r²SCAN gives tetragonal Rh4Pt4Sn [I4/mmm] an interband ε2 (3 eV) of 13 and an interband ε2 (5 eV) of 5.7.
r²SCAN+rVV10 predicts that Cs2AgAsI6 [Fm-3m] has an electron density of states mass of 0.47 m_e, an effective density of conduction states at 300 K of 8e+18 per cm³, a distance to the next conduction band of 2.47 eV, a hole mass of 0.34 m_e, a hole density of states mass of 0.99 m_e and an effective density of valence states at 300 K of 2.5e+19 per cm³.
r²SCAN+rVV10 gives NaTa2Te4 [C2/m] a mean Bader charge (Na) of 0.83 e, a mean Bader charge (Ta) of 1.13 e and a mean Bader charge (Te) of -0.77 e.
r²SCAN predicts that CaPtGe [P21/c] has a volume of 20.8 Å³/atom. In the lab, CaPtGe (Pnma) shows a volume of 19.59 Å³/atom (diffraction).
r²SCAN+U gives tetragonal Ba2MnNbO6 [I4/mmm] a shear modulus of 87.8 GPa, a Young's modulus of 219 GPa, a Poisson ratio of 0.25, a density of 6.39 g/cm³, a hydrostatic bulk modulus of 138 GPa and a universal anisotropy index of 0.38.
r²SCAN predicts that monoclinic NaIn(PO4)F [C2/c] has a mean electron mass of 0.51 m_e.
r²SCAN+U predicts that PbPuCl6 [R-3] has an energy above hull of 11 meV/atom and a density of 4.47 g/cm³.
r²SCAN gives orthorhombic Ir3Si4 [Pnma] a volume of 14.5 Å³/atom.
r²SCAN+rVV10 gives monoclinic C12H12CuN12 [C2/c] a bulk modulus of 18 GPa.
r²SCAN gives tetragonal La2Ni4CuSb3 [P-4m2] a quadrupole coupling size (Cu) of 14.8 MHz and a highest NQR line (Cu) of 7.39 MHz.
r²SCAN predicts that NaCu3F7 [C2/c] has a hole mass (along b) of 12 m_e.
r²SCAN+rVV10 predicts that tetragonal AgMg2GaSe4 [I-42m] has a field gradient Vzz (Ga) of -0.46 ×10²¹ V/m², a field gradient's asymmetry (Ga) of 0.00, a quadrupole coupling size (Ga) of 1.92 MHz, a highest NQR line (Ga) of 0.959 MHz, a field gradient Vzz (Se) of 17.2 ×10²¹ V/m² and a field gradient's asymmetry (Se) of 0.07.
r²SCAN predicts that PbVOF5 [Pbcm] has a field gradient Vzz (O) of -3.53 ×10²¹ V/m², a field gradient's asymmetry (O) of 0.03, a quadrupole coupling size (O) of 2.18 MHz and a highest NQR line (O) of 0.655 MHz.
r²SCAN gives orthorhombic Zr4GaC2 [Cmcm] a states at the Fermi level of 0.47 per eV per atom.
r²SCAN gives monoclinic Ti4Mo2Au3C3 [C2/c] a mean Bader charge (Ti) of 1.60 e, a mean Bader charge (Mo) of 1.03 e, a mean Bader charge (Au) of -1.00 e and a mean Bader charge (C) of -1.82 e.
r²SCAN gives hexagonal Sc3RuIn3Si2 [P-62m] an absorption of a small sphere in water (400 to 700 nm) of 9.5 μm²/μm³ and an absorption of a small sphere in water (700 to 1350 nm) of 4.3 μm²/μm³.
r²SCAN+rVV10 shifted to the HSE06 gap gives orthorhombic Ca2MnSe3 [Cmcm] a refractive index at 589 nm (along a) of 2.53, a refractive index at 589 nm (along b) of 2.47 and a refractive index at 589 nm (along c) of 2.49.
r²SCAN predicts that tetragonal CaPtZnAl2 [I4mm] has a states at Fermi level with spin-orbit coupling of 0.46 per eV per atom and a cohesive energy with spin-orbit coupling of 3.88 eV/atom.
r²SCAN+rVV10 predicts that monoclinic In3Ga2Bi4 [C2/m] has a mean Bader charge (In) of 0.27 e, a mean Bader charge (Ga) of 0.08 e and a mean Bader charge (Bi) of -0.24 e.
r²SCAN predicts that orthorhombic LiMg2ReN4 [Pmn21] has a distance to the next valence band of 0.00 eV.
r²SCAN predicts that triclinic PdAuAl [P-1] has an interband ε2 (0.5 eV) of 52, an interband ε2 (0.75 eV) of 40, an interband ε2 (1 eV) of 33, an interband ε2 (1.25 eV) of 25, an interband ε2 (1.5 eV) of 20 and an interband ε2 (2 eV) of 13.
r²SCAN+rVV10 predicts that trigonal Mg2ZnBi2 [P3m1] has a nearest neighbours (Zn–Bi) of 2.85 Å and a nearest neighbours (Mg–Bi) of 2.87 Å.
r²SCAN+rVV10 predicts that orthorhombic Na3PaSe4 [Cmmm] has an electron mass (along c) of 4.0 m_e and an electron mass (along a) of 14 m_e.
r²SCAN predicts that orthorhombic PdCu5Si2 [Immm] has a states at the Fermi level of 0.29 per eV per atom.